Computed values

r2SCAN meta-GGA predicts that Y2PdH2 (I4/mmm) has a volume of 16 Å³/atom.
r2SCAN meta-GGA gives SrCaZr₂O₆ (P2₁/m) a volume of 13 Å³/atom.
r2SCAN meta-GGA predicts that ThBN (Cmcm) has a volume of 13 Å³/atom.
HSE06 hybrid DFT gives Sr2ZnWO6 (I4/m) a volume of 12 Å³/atom. When Sr2ZnWO6 (Fm-3m) is measured, the volume is 12.59 Å³/atom (diffraction).
r2SCAN meta-GGA predicts that Cs2TlScCl6 (Fm-3m) has a volume of 34 Å³/atom.
r2SCAN+rVV10 gives CdInGaS4 (R3m) a volume of 23 Å³/atom. In experiments on CdInGaS4 (P3m1), the volume is 24.13 Å³/atom (diffraction).
r2SCAN+rVV10 gives LuIn₅P₆S₂₄ (P4̄) (no spin) a volume of 24 Å³/atom.
r2SCAN+rVV10 predicts that K₂ZnTiSe₄ (I4̄) has a volume of 29 Å³/atom.
r2SCAN meta-GGA predicts that TiZn₇ (Fm3̄m) has a volume of 15 Å³/atom.
r2SCAN meta-GGA predicts that Ho₃Mg₂P₄ (R3̄m) has a volume of 21 Å³/atom.
r2SCAN meta-GGA gives YMgSn (I4/mmm) a volume of 26 Å³/atom.
r2SCAN meta-GGA gives LiH (P6₃/mmc) a volume of 8 Å³/atom. When LiH (Fm-3m) is measured, the volume is 8.16 Å³/atom (diffraction).